Simulation summary

## rhombohedral SnTlTeBr in R3m
HSE06 with spin-orbit coupling results
fraction of the CBM spin texture along a single axis (HSE06): 96 %
CB-edge spin splitting Δc from HSE06: 7 meV
HSE06 band-gap energy (SOC included): 0.67 eV
single-axis spin fraction at the valence band edge in HSE06: 50 %
VBM spin splitting (HSE06): 206 meV
αR (CBM, HSE06): 0.38 eV Å

## InSeCl in Cm
HSE06 with spin-orbit coupling results
fraction of the CBM spin texture along a single axis (HSE06): 96 %
CB-edge spin splitting Δc from HSE06: 0.000 meV
HSE06 band-gap energy (SOC included): 2.66 eV
VBM spin splitting (HSE06): 46 meV
αR (CBM, HSE06): 0.06 eV Å
overall proportion of CBM spin polarization along one axis from HSE06: 83 %

## trigonal CdSb2Po2I4 in P3m1
HSE06 with spin-orbit coupling results
fraction of the CBM spin texture along a single axis (HSE06): 50 %
CB-edge spin splitting Δc from HSE06: 287 meV
HSE06 band-gap energy (SOC included): 0.10 eV
single-axis spin fraction at the valence band edge in HSE06: 50 %
VBM spin splitting (HSE06): 437 meV
αR (CBM, HSE06): 2.61 eV Å

## trigonal AlInBi2Se5 in P3m1
HSE06 with spin-orbit coupling results
fraction of the CBM spin texture along a single axis (HSE06): 50 %
CB-edge spin splitting Δc from HSE06: 121 meV
HSE06 band-gap energy (SOC included): 0.09 eV
single-axis spin fraction at the valence band edge in HSE06: 50 %
VBM spin splitting (HSE06): 103 meV
αR (CBM, HSE06): 1.65 eV Å

## orthorhombic lanthanum tantalate in Cmc21
HSE06 with spin-orbit coupling results
fraction of the CBM spin texture along a single axis (HSE06): 70 %
CB-edge spin splitting Δc from HSE06: 46 meV
αR (CBM, HSE06): 0.46 eV Å
overall proportion of CBM spin polarization along one axis from HSE06: 70 %

## orthorhombic WTa2Bi2K2O12 in Ama2
HSE06 with spin-orbit coupling results
fraction of the CBM spin texture along a single axis (HSE06): 100 %
CB-edge spin splitting Δc from HSE06: 74 meV
αR (CBM, HSE06): 0.55 eV Å
overall proportion of CBM spin polarization along one axis from HSE06: 100 %

## tetragonal BiSrO2Cl in I4mm
HSE06 with spin-orbit coupling results
fraction of the CBM spin texture along a single axis (HSE06): 50 %
CB-edge spin splitting Δc from HSE06: 247 meV
HSE06 band-gap energy (SOC included): 2.91 eV
VBM spin splitting (HSE06): 8 meV
αR (CBM, HSE06): 1.56 eV Å
overall proportion of CBM spin polarization along one axis from HSE06: 50 %
experiment: BiSrO2Cl (Cmcm): band gap = 3.5 eV (powder)

## monoclinic Pb2NaKO3 in C2
HSE06 with spin-orbit coupling results
fraction of the CBM spin texture along a single axis (HSE06): 41 %
CB-edge spin splitting Δc from HSE06: 190 meV
HSE06 band-gap energy (SOC included): 1.61 eV
single-axis spin fraction at the valence band edge in HSE06: 60 %
VBM spin splitting (HSE06): 11 meV
αR (CBM, HSE06): 1.55 eV Å

## orthorhombic Hg2AgTe2I in Imm2
HSE06 with spin-orbit coupling results
fraction of the CBM spin texture along a single axis (HSE06): 64 %
CB-edge spin splitting Δc from HSE06: 13 meV
HSE06 band-gap energy (SOC included): 0.73 eV
single-axis spin fraction at the valence band edge in HSE06: 98 %
VBM spin splitting (HSE06): 5 meV
αR (CBM, HSE06): 0.70 eV Å

## triclinic Tl2Se3P2F12 in P1
HSE06 with spin-orbit coupling results
fraction of the CBM spin texture along a single axis (HSE06): 99 %
overall proportion of CBM spin polarization along one axis from HSE06: 99 %
valence-band-edge valley splitting calculated with HSE06: 0.000 meV
HSE06+SOC band gap indirectness (E_dir − Eg): 0.09 eV

## cubic PbYLi in F-43m
HSE06 with spin-orbit coupling results
fraction of the CBM spin texture along a single axis (HSE06): 50 %
CB-edge spin splitting Δc from HSE06: 3 meV
HSE06 band-gap energy (SOC included): 0.87 eV
VBM spin splitting (HSE06): 5 meV
linear-in-k spin-splitting parameter of the conduction band edge from HSE06: 0.17 eV Å
linear-in-k spin-splitting parameter of the valence band edge from HSE06: 0.26 eV Å

## monoclinic TlGeI2Cl in Pm
HSE06 with spin-orbit coupling results
fraction of the CBM spin texture along a single axis (HSE06): 64 %
CB-edge spin splitting Δc from HSE06: 108 meV
HSE06 band-gap energy (SOC included): 2.17 eV
single-axis spin fraction at the valence band edge in HSE06: 65 %
VBM spin splitting (HSE06): 232 meV
αR (CBM, HSE06): 0.84 eV Å

## trigonal CuSbPoI2 in P3m1
HSE06 with spin-orbit coupling results
fraction of the CBM spin texture along a single axis (HSE06): 50 %
CB-edge spin splitting Δc from HSE06: 157 meV
HSE06 band-gap energy (SOC included): 0.21 eV
single-axis spin fraction at the valence band edge in HSE06: 50 %
VBM spin splitting (HSE06): 295 meV
αR (CBM, HSE06): 2.55 eV Å

## rhombohedral lead zirconate in R3c
HSE06 with spin-orbit coupling results
fraction of the CBM spin texture along a single axis (HSE06): 71 %
CB-edge spin splitting Δc from HSE06: 16 meV
HSE06 band-gap energy (SOC included): 3.85 eV
single-axis spin fraction at the valence band edge in HSE06: 93 %
VBM spin splitting (HSE06): 8 meV
αR (CBM, HSE06): 0.36 eV Å

## hexagonal La3WO9B in P63
HSE06 with spin-orbit coupling results
fraction of the CBM spin texture along a single axis (HSE06): 49 %
CB-edge spin splitting Δc from HSE06: 4 meV
HSE06 band-gap energy (SOC included): 4.83 eV
VBM spin splitting (HSE06): 11 meV
αR (CBM, HSE06): 0.05 eV Å
overall proportion of CBM spin polarization along one axis from HSE06: 49 %

## monoclinic GaHgAgTe3 in Cc
HSE06 with spin-orbit coupling results
fraction of the CBM spin texture along a single axis (HSE06): 88 %
CB-edge spin splitting Δc from HSE06: 0.000 meV
HSE06 band-gap energy (SOC included): 0.56 eV
single-axis spin fraction at the valence band edge in HSE06: 94 %
VBM spin splitting (HSE06): 13 meV
HSE06 valence-band split-off gap Δso: 0.816 eV

## trigonal SnCs4SbF3 in P3m1
HSE06 with spin-orbit coupling results
fraction of the CBM spin texture along a single axis (HSE06): 50 %
CB-edge spin splitting Δc from HSE06: 2 meV
HSE06 band-gap energy (SOC included): 1.41 eV
VBM spin splitting (HSE06): 0.000 meV
HSE06 valence-band split-off gap Δso: 0.660 eV
αR (CBM, HSE06): 0.25 eV Å

## Pb2CdWO6 in R3
HSE06 with spin-orbit coupling results
fraction of the CBM spin texture along a single axis (HSE06): 69 %
CB-edge spin splitting Δc from HSE06: 87 meV
HSE06 band-gap energy (SOC included): 3.53 eV
single-axis spin fraction at the valence band edge in HSE06: 75 %
VBM spin splitting (HSE06): 20 meV
αR (CBM, HSE06): 0.69 eV Å

## rhombohedral cesium germanium iodide in R3m
HSE06 with spin-orbit coupling results
fraction of the CBM spin texture along a single axis (HSE06): 50 %
CB-edge spin splitting Δc from HSE06: 46 meV
HSE06 band-gap energy (SOC included): 0.99 eV
single-axis spin fraction at the valence band edge in HSE06: 50 %
VBM spin splitting (HSE06): 0.000 meV
αR (CBM, HSE06): 0.93 eV Å
experiment: band gap = 1.63 eV

## tetragonal mercury indium selenide in I-4
HSE06 with spin-orbit coupling results
fraction of the CBM spin texture along a single axis (HSE06): 50 %
CB-edge spin splitting Δc from HSE06: 0.000 meV
HSE06 band-gap energy (SOC included): 1.36 eV
VBM spin splitting (HSE06): 0.000 meV
HSE06 valence-band split-off gap Δso: 0.425 eV
αR (CBM, HSE06): 0.06 eV Å
experiment: band gap = 1.58 eV (experimental column of Table 2)

## monoclinic YTlP2Se6 in P21
HSE06 with spin-orbit coupling results
fraction of the CBM spin texture along a single axis (HSE06): 88 %
CB-edge spin splitting Δc from HSE06: 3 meV
HSE06 band-gap energy (SOC included): 2.04 eV
single-axis spin fraction at the valence band edge in HSE06: 93 %
VBM spin splitting (HSE06): 19 meV
αR (CBM, HSE06): 0.12 eV Å

## rhombohedral TaBiPbBaO6 in R3
HSE06 with spin-orbit coupling results
fraction of the CBM spin texture along a single axis (HSE06): 50 %
CB-edge spin splitting Δc from HSE06: 222 meV
HSE06 band-gap energy (SOC included): 2.85 eV
single-axis spin fraction at the valence band edge in HSE06: 77 %
VBM spin splitting (HSE06): 6 meV
αR (CBM, HSE06): 1.26 eV Å

## orthorhombic SnCs2GeBr6 in Amm2
HSE06 with spin-orbit coupling results
fraction of the CBM spin texture along a single axis (HSE06): 100 %
CB-edge spin splitting Δc from HSE06: 0.000 meV
spin-orbit split-off energy ΔSO of the conduction band in HSE06: 0.360 eV
HSE06 band-gap energy (SOC included): 0.63 eV
single-axis spin fraction at the valence band edge in HSE06: 58 %
VBM spin splitting (HSE06): 0.000 meV
experiment: SnCs2GeBr6 (alloy, Pm-3m): band gap = 1.9 eV (diffuse reflectance)

## PbAl2O4 in Ama2
HSE06 with spin-orbit coupling results
fraction of the CBM spin texture along a single axis (HSE06): 100 %
CB-edge spin splitting Δc from HSE06: 124 meV
HSE06 band-gap energy (SOC included): 4.58 eV
VBM spin splitting (HSE06): 1 meV
αR (CBM, HSE06): 0.75 eV Å
overall proportion of CBM spin polarization along one axis from HSE06: 100 %